Simulation summary

- rhombohedral RbLaTl2Br6 (R3, rhombohedral): GGA-PBEsol mean atomic volume 40.4 A^3/atom
- tetragonal ScRhZn2 (I4/mmm, tetragonal): DFT-LDA mean atomic volume 14.3 A^3/atom
- trigonal LuAl2Si2 (P-3m1, trigonal): GGA-PBEsol mean atomic volume 18.9 A^3/atom
- orthorhombic RhAsO4 (Cmmm, orthorhombic): r²SCAN mean atomic volume 9.9 A^3/atom
- rhombohedral YC3O6H3 (R3m, rhombohedral): GGA-PBEsol mean atomic volume 9.3 A^3/atom
- rhombohedral PdNiO2 (R-3m, rhombohedral), +0.5% equibiaxial strain in (0001): r²SCAN-L mean atomic volume 10.8 A^3/atom
- kesterite copper zinc tin selenide: r²SCAN+D3(BJ)-ATM mean atomic volume 22.8 A^3/atom [experimental value: Cu2ZnSnSe4 (I-42m): volume 22.93 Å³/atom (diffraction)]
- Ti4C2SbP (P-6m2): GGA-PBEsol mean atomic volume 13.4 A^3/atom
- AlBAsSb (R3m), at 2 GPa: SevenNet-0 (machine-learned potential) mean atomic volume 19.3 A^3/atom
- YCu5As (P4/mmm): GGA-PBEsol mean atomic volume 15.6 A^3/atom
- trigonal Ba2TiMnSe6 (P-3m1, trigonal): GGA-PBEsol (remark: not the ground state) mean atomic volume 24.2 A^3/atom
- trigonal YZrPd2Sb2 (P-3m1, trigonal): r²SCAN mean atomic volume 21.4 A^3/atom
- orthorhombic TlOCl (thallium(III) oxychloride) (Pmmn, orthorhombic): r²SCAN+D4 mean atomic volume 21.2 A^3/atom
- orthorhombic ordered Cd0.25Zn0.75O (Amm2, orthorhombic): PBEsol+D3(BJ) mean atomic volume 13.2 A^3/atom
- tetragonal TaHfW3 (I4mm, tetragonal): GGA-PBEsol mean atomic volume 16.9 A^3/atom
- cubic Cs2RbAlF6 (Fm-3m, cubic): r²SCAN mean atomic volume 18.4 A^3/atom